First-principles data

We ran LDA on In3Te4 in R-3m and found that its volume per atom is 29.6 Å^3/atom. When Zr4CAs4 in I4/mmm is calculated with PET-OMAD-S (machine-learned potential), the volume per atom is 25.7 Å^3/atom. When GeSi2N4 in I-42d is calculated with MACE-MPA-0 (machine-learned potential), the volume per atom is 10.4 Å^3/atom. When GeSiO4 in P21/c is calculated with SevenNet-0 (machine-learned potential), the volume per atom is 8.8 Å^3/atom. When NaPd2O3 in R-3m is calculated with PBE, the volume per atom is 15.3 Å^3/atom. We ran PBE on In2PAs in I-42d and found that its volume per atom is 28.0 Å^3/atom. We ran PBE on Co2Al5 in C2/m and found that its volume per atom is 13.4 Å^3/atom. When Co2Al5 (P63/mmc) is measured, the volume is 13.67 Å³/atom (diffraction). When beta-tin-type indium antimonide is calculated with PBEsol, the volume per atom is 26.7 Å^3/atom. When InSb (F-43m) is measured, the volume is 33.98 Å³/atom (diffraction). When PtPb4 in Ccce is calculated with EAM (force field) (remark: doubtful: it relaxed to a cell whose proportions differ from the given one's by over 8%), the volume per atom is 29.2 Å^3/atom. Experiment gives PtPb4 (P4/nbm) a volume of 26.55 Å³/atom (diffraction). We ran PBEsol on TaNbC2 in R-3m and found that its volume per atom is 11.0 Å^3/atom. We ran Vashishta (force field) on silica in Cc and found that its volume per atom is 14.4 Å^3/atom. In experiments on it, the volume is 14.65 Å³/atom (diffraction). When BaCaGa8 in Cmmm is calculated with PBE, the volume per atom is 22.2 Å^3/atom. When InSc2N3 in Amm2 is calculated with PBEsol, the volume per atom is 13.7 Å^3/atom. We ran PBEsol on α-NaVO3 in C2/c and found that its volume per atom is 14.1 Å^3/atom. Measurements on NaVO3 (Cc) find a volume of 13.74 Å³/atom (diffraction). When InGaAlAs3 in P3m1 is calculated with PBE+D4, the volume per atom is 24.8 Å^3/atom. We ran rVV10 on MgCdO2 in P4/mmm and found that its volume per atom is 12.1 Å^3/atom. We ran MACE-MPA-0 (machine-learned potential) on Pb2TiSnO6 in Fm-3m and found that its volume per atom is 13.3 Å^3/atom. When Nb3S2O2 in Pm is calculated with SevenNet-l3i5 (machine-learned potential), the volume per atom is 17.5 Å^3/atom. We ran PBE on Al2InGa2P3As2 in Cm and found that its volume per atom is 22.9 Å^3/atom. We ran revTPSS on Pd3IrPt2Ge3 in Pm and found that its volume per atom is 15.0 Å^3/atom. When VSnO4 in Cmmm is calculated with PBEsol, the volume per atom is 11.0 Å^3/atom. When TeSe5 in P1 is calculated with PBEsol, the volume per atom is 25.1 Å^3/atom. We ran PBE on TaNb in Pm-3m and found that its volume per atom is 18.2 Å^3/atom. We ran PBE on pyrite-type palladium diarsenide and found that its volume per atom is 18.7 Å^3/atom. Experiment gives it a volume of 17.87 Å³/atom (diffraction). When lead bromide in R-3m is calculated with rev-vdW-DF2, the volume per atom is 35.8 Å^3/atom. In experiments on PbBr2 (Pnma), the volume is 30.34 Å³/atom (diffraction). We ran PBE on Sn2GeSeTe2 in P3m1 and found that its volume per atom is 29.9 Å^3/atom. When Th4O4SeS3 in I4mm is calculated with PBEsol, the volume per atom is 17.6 Å^3/atom. When Ta2W3 in Fmmm is calculated with PET-OMat-S (machine-learned potential), the volume per atom is 16.9 Å^3/atom. We ran PBEsol on Si4GeC3 in P-43m and found that its volume per atom is 12.7 Å^3/atom. When Sr4Hf2ZrNbO12 in I4/mmm is calculated with PBE, the volume per atom is 14.1 Å^3/atom. When Sr2LaTaAs4 in C2/m is calculated with PBE, the volume per atom is 26.7 Å^3/atom. We ran PBE on In4AlGaP4As2 in Cm and found that its volume per atom is 25.4 Å^3/atom.